First-principles data

With PBEsol+SOC, we obtain for Nb₂PtAl₃ in #166 an average volume per atom of 15 A^3/atom.
With PBEsol, we obtain for Cu₈In₂SnPbSb₄ in #65 (remark: doubtful: it relaxed to a cell whose proportions differ from the given one's by over 8%) a N(E) within ~0.4 eV of EF of 0.401 states/eV per atom.
Calculations on Mg4AuCu2Al in C2/m (+0.75% shear strain between [100] and [010]) with HSE06 (remark: doubtful) yield an energy difference ΔE with respect to the unstrained lattice of 0.121 meV/atom and a shear stress component of 0.282 GPa.
With r2SCAN, we obtain for Rb₄AuI₂Cl in #74 (remark: doubtful) an electron effective mass of 0.74 m_0.
With PBEsol, we obtain for CrNi5C2N2 in Cm a N(E) within ~0.2 eV of EF of 0.563 states/eV per atom.
With PET-MAD-S 1.6 (machine-learned potential), we obtain for CsRbCd₂Bi₂ in #99 (lattice parameters set to CsRbMg₂Bi₂ values) a second-order elastic constant C44 of 7.61 GPa, a Poisson's ratio (Hill) of 0.256, an isotropic aggregate VP of 2.183 km/s, a vt (polycrystal) of 1.251 km/s and a Debye temperature from elastic wave velocities of 123.9 K.
Calculations on Na₂MgIBr₃ in #71 (pressure: 1.5 GPa) with LDA yield a calculated lowest direct band-gap energy E_dir of 3.241 eV.
Calculations on MgV₂O₅ in #63 (pressure: 12 GPa) with PBEsol yield an average volume per atom of 11 A^3/atom.
With vdW-DF-cx, we obtain for Bi₃S₄ in #166 (under biaxial strain of -1.6% in the (0001) plane) a calculated band gap of 0.0 eV.
Calculations on Mo2WPt6Cu3 in Cmmm (-1% biaxial strain in the (001) plane) with HSE06 yield a calculated band gap of 0.0 eV.
As measured, unstrained Mg3BN3 (P63/mmc) has a volume of 12.46 Å³/atom (diffraction). With PBEsol, we obtain for Mg3BN3 in P4/mmm (+1.5% uniaxial strain along [001]) an average volume per atom of 11 A^3/atom.
Experiment gives unstrained WS2 (R3m) a volume of 17.74 Å³/atom (diffraction). With GFN1-xTB (tight binding), we obtain for 3R-WS₂ ([11̄00] axis strained uniaxially by +1%) (remark: doubtful: it relaxed to a cell whose proportions differ from the given one's by over 8%) an average volume per atom of 17 A^3/atom.
Calculations on CsCl-type RhIn in Pm-3m (+3% biaxial strain in the (001) plane, other dimensions held) with SG4 yield a N(E) within ~0.2 eV of EF of 0.561 states/eV per atom, a Fermi-surface average of vF of 3.947 10⁵ m/s, an energy difference ΔE with respect to the unstrained lattice of 28.31 meV/atom and an average in-plane stress (σxx + σyy)/2 (tensile > 0) of 9.197 GPa.
With r2SCAN, we obtain for Nb₂Re₂STe₇ in #156 (remark: doubtful: it includes the strain energy of another functional's geometry) an E_form of -0.3 eV per atom.
With r²SCAN+D3(BJ), we obtain for BiSbS₄ in #2 a relative energy vs. Cm ordering of 5.179 meV/atom.
With r2SCAN, we obtain for ZrTi₅AlP₂ in #38 an average volume per atom of 16 A^3/atom.
With PBEsol, we obtain for Hf₃WCo₂Ge₃ in #38 an E_form of -0.6 eV per atom.
With LDA, we obtain for Pb5Se2S2Te in Immm (remark: doubtful: the gap is so narrow that the bands may be inverted) an orientationally averaged effective hole mass (harmonic average) of 0.111 m_0.
With MS0, we obtain for Pd₂CuSn in #59 a N(E) within ~0.2 eV of EF of 0.383 states/eV per atom.
Experiment gives Ni (α) a density of 8.9 g/cm³ (293 K). Calculations on Ni in #223 with r2SCAN yield a calculated density of 9.072 g cm⁻³, a mean nearest-neighbour (NN) spacing of 2.272 angstrom, a unit cell dimension a of 4.413 angstrom and an average distance from the Ni site to the atoms in its nearest-neighbour shell of 2.543 angstrom.
Calculations on Ag in #229 with SCC-DFTB (tight binding) yield a N(E) within ~0.2 eV of EF of 0.350 states/eV per atom and a Fermi-surface average of vF of 11.52 10⁵ m/s.
Calculations on Ag₃Au₃Sn₂ in #160 (lattice parameters set to Ag₃Cu₃Sn₂ values) with PBEsol yield a calculated band gap of 0.0 eV.
With PBEsol, we obtain for TiMo2AlC2 in P63/mmc a second-order elastic constant C33 of 391.4 GPa, a second-order elastic constant C44 of 163.4 GPa, a Poisson's ratio (Hill) of 0.248, an isotropic aggregate VP of 7.905 km/s, a vt (polycrystal) of 4.574 km/s and a Debye temperature from elastic wave velocities of 662.5 K.
Calculations on Mg₄SnS₂Se₃ in #166 with PBEsol yield an orientationally averaged effective hole mass (harmonic average) of 0.736 m_0.